Q: What does r²SCAN give for Mo2CrMn3 [R-3m] (biaxial ε_∥ = +1%, (0001) plane) (remark: without LO-TO splitting)?
A: The maximum zone-center phonon frequency (no LO-TO splitting) is 333 cm⁻¹.

Task: estimate the MS-PBEl result for inverse perovskite Sr3SnO.
Answer: volume per atom 28.1 Å³ per atom

Task: estimate the vdW-DF3-opt1 result for MgAg2Cu [I4/mmm] (biaxial ε_∥ = +2.4%, (110) plane) (remark: doubtful).
Answer: E_strained − E_unstrained 7.417 meV atom⁻¹

Q: What does r2SCAN+D3(BJ) give for Sr2SBr2 [R-3m]?
A: The formation energy is -2.56 eV atom⁻¹.

Task: estimate the DFT-LDA result for Ir2Cu3 [C2/m].
Answer: D(E) averaged from about 0.4 eV below to about 0.4 eV above E_F 0.618 states/eV per atom

Q: What does GGA-PBEsol give for Sc2CS [R3m] (biaxial ε_∥ = +2%, (0001) plane)?
A: The volume per atom is 15.4 Å³ per atom.

Task: estimate the r2SCAN+rVV10 result for Sn3CdO4 [Amm2].
Answer: ρ_calc 6.599 g/cc, nearest-neighbor distance averaged over all atoms 2.163 Å, unit-cell edge length a 3.864 Å, b lattice parameter 7.466 Å, lattice parameter c 9.291 Å and average of the 4 shortest interatomic distances from the Cd site 2.257 Å

Task: estimate the PET-OMAD-S (machine-learned potential) result for Ge4TeSe3 [R3m].
Answer: formation energy -0.19 eV atom⁻¹

Task: estimate the DFT-LDA result for SrCa2Zn [P4/mmm] (remark: without LO-TO splitting).
Answer: maximum zone-center phonon frequency (no LO-TO splitting) 182 cm⁻¹

Q: What does PET-OMAD-S (machine-learned potential) give for Li2MgZnAs2 [P-4m2]?
A: The formation energy is -0.55 eV atom⁻¹.

Q: What does r²SCAN give for Ba3Fe2PbO9 [P-3m1] (remark: not the ground state)?
A: The frequency of the lowest Γ-point optical mode (negative values denote imaginary frequencies) is -190.9 cm⁻¹.

Task: estimate the HSE result for Ti2PtAgAl2 [P-6m2].
Answer: calculated band gap 0.00 eV

Q: What does r²SCAN give for Sn2PbSi5 [Cm]?
A: The volume per atom is 25.7 Å³ per atom.

Task: estimate the AM05 result for SrLaPt2Sb2 [P-3m1].
Answer: formation energy -1.04 eV atom⁻¹

Q: What does r²SCAN give for CsRbTl2Hg2S4 [P2] (biaxial ε_∥ = -0.5%, (001) plane)?
A: The unit-cell edge length a is 7.388 Å, the b lattice parameter is 5.751 Å, the lattice parameter c is 8.248 Å, the ρ_calc is 5.482 g/cc, the nearest-neighbor distance averaged over all atoms is 2.669 Å and the d_min(Hg–first shell) is 2.339 Å.

Q: What does r2SCAN+D3(BJ) give for ordered W0.25Mo0.75Se2 [P-6m2] (+1.5% axial strain in the [11-20] direction)?
A: The frequency of the lowest Γ-point optical mode (negative values denote imaginary frequencies) is 16.38 cm⁻¹.

Task: estimate the GGA-PBEsol result for Ta2NbCN2 [Imm2] (remark: without LO-TO splitting).
Answer: maximum zone-center phonon frequency (no LO-TO splitting) 739 cm⁻¹

Task: estimate the RS-DDH result for SiSSe [C2/m].
Answer: calculated direct gap E_g,dir 4.572 eV

Task: estimate the PET-MAD-S 1.6+D3(BJ) (machine-learned potential) result for NaAuS2 [P4/mbm] (remark: without LO-TO splitting).
Answer: maximum zone-center phonon frequency (no LO-TO splitting) 350 cm⁻¹

Experiment gives WP (Pnma) a volume of 14.39 Å³/atom (diffraction).
Task: estimate the r2SCAN-L result for MnP-type tungsten phosphide [Pnma].
Answer: volume per atom 14.8 Å³ per atom

Task: estimate the PET-MAD-S 1.6 (machine-learned potential) result for In6Bi3Te2Se [C2/m].
Answer: formation energy -0.25 eV atom⁻¹

Task: estimate the DFT-LDA result for In2Al2As3Sb [Amm2].
Answer: formation energy -0.27 eV atom⁻¹

Task: estimate the optB88-vdW result for Y4O [Pm-3m].
Answer: formation energy -1.23 eV atom⁻¹

Q: What does HSE12 give for CaTiIr2 [P4/mmm]?
A: The D(E) averaged from about 0.2 eV below to about 0.2 eV above E_F is 0.269 states/eV per atom.